monoclinic TiW₄ [No. 12]; EAM (force field) (remark: without LO-TO splitting); ω_max(Γ): 296 cm⁻¹
hexagonal ordered W₀.₅Mo₀.₅S₂ [No. 187], +1.5% [0001] uniaxial strain, lateral dimensions fixed; GFN1-xTB (tight binding) (remark: doubtful: it relaxed to a cell whose proportions differ from the given one's by over 8%; without LO-TO splitting); ω_max(Γ): 444 cm⁻¹
trigonal S [No. 152]; PET-OMat-S+D3(BJ) (machine-learned potential) (remark: without LO-TO splitting); ω_max(Γ): 455 cm⁻¹ [measured: S (orthorhombic (rhombic), Fddd): highest zone-centre phonon 477 cm⁻¹ (100 K, Raman-active Ag internal mode, Raman scattering)]
CoSnF6 [Fm-3m]; PET-OMat-S (machine-learned potential) (remark: without LO-TO splitting); ω_max(Γ): 606 cm⁻¹
wurtzite GaN [No. 186], uniaxial strain ∥ [112̄0]: +0.5%; PET-OMat-S (machine-learned potential) (remark: without LO-TO splitting); ω_max(Γ): 669 cm⁻¹ [measured: unstrained GaN (P63mc): highest zone-centre phonon 692 cm⁻¹ (300 K, inelastic x-ray scattering)]
cubic Li₃OBr [No. 221], same cell size and shape as Li₃OCl; LDA (remark: without LO-TO splitting); ω_max(Γ): 597 cm⁻¹
rhombohedral ZnSiN₂ [No. 160], biaxially strained by +2.4% in the (0001) plane; LDA (remark: without LO-TO splitting); ω_max(Γ): 990 cm⁻¹
tetragonal LuScO₂I₂ [No. 99]; SevenNet-l3i5+D3(BJ) (machine-learned potential) (remark: without LO-TO splitting); ω_max(Γ): 527 cm⁻¹
trigonal ordered Cd₀.₅Zn₀.₅S₀.₅Se₀.₅ [No. 156], biaxially strained by -1% in the (0001) plane; Stillinger-Weber (force field) (remark: without LO-TO splitting); ω_max(Γ): 431 cm⁻¹
CsNaOs4O12 [I-4m2]; SevenNet-0 (machine-learned potential) (remark: doubtful; without LO-TO splitting); ω_max(Γ): 673 cm⁻¹
cubic CsCaBr₃ [No. 221], same cell size and shape as CsPbBr₃; PBE (remark: without LO-TO splitting); ω_max(Γ): 117 cm⁻¹
hexagonal ordered W₀.₅Mo₀.₅SSe [No. 187], biaxially strained by -3% in the (0001) plane; GFN1-xTB (tight binding) (remark: doubtful: it relaxed to a cell whose proportions differ from the given one's by over 8%; without LO-TO splitting); ω_max(Γ): 412 cm⁻¹
BiSbSeTe₂, ultrathin sheet; MACE-MPA-0 (machine-learned potential) (remark: without LO-TO splitting); ω_max(Γ): 191 cm⁻¹
trigonal MnFe₂ [No. 164], biaxially strained by -4.5% in the (0001) plane; PET-OMat-S (machine-learned potential) (remark: without LO-TO splitting); ω_max(Γ): 278 cm⁻¹
cubic Li₂LaCd [No. 225]; RPBE+D3 (remark: without LO-TO splitting); ω_max(Γ): 283 cm⁻¹
trigonal Ba₃Hf₂SnO₉ [No. 164]; MACE-MPA-0 (machine-learned potential) (remark: without LO-TO splitting); ω_max(Γ): 729 cm⁻¹